Computed values

When La3CI6 in P-1 is calculated with HSE06, the computed smallest direct band-gap energy E_g,dir is 0.96 eV.
We ran r2SCAN+rVV10 on the (110) surface of NbRhGe in F-43m and found that its surface energy γ is 2.65 J/m2.
When monoclinic silver phosphide AgP2 in P2_1/c, no. 14 (temperature: 300) is calculated with r2SCAN+rVV10, the κ_L along the highest-κ direction at room temperature (r2SCAN, BTE) is 1.76 W/m·K, the isotope-pure κ_ph at room temperature, averaged over directions (BTE, r2SCAN) is 1.35 W/m·K, the 4-phonon to total scattering rate ratio for heat-carrying modes (phonon BTE, r2SCAN, 300 K) is 24.0 %, the phonon mean free path at 50% cumulative lattice thermal conductivity at room temperature (BTE, r2SCAN) is 21.2 nm, the lattice contribution to the thermal conductivity along a at room temperature (Boltzmann transport, r2SCAN functional) is 1.35 W/m·K and the BTE-calculated b-direction phonon thermal conductivity κ_ph at room temperature in r2SCAN is 1.22 W/m·K. When AgP2 (P21/c) is measured, the thermal conductivity is 1.2 W/(m K) (polycrystal, 295 K, less the electrons' part, lattice part of the measured thermal conductivity).
We ran r2SCAN on YRh4Cd in F-43m and found that its magnetization M is 0.00 Bohr magnetons per atom.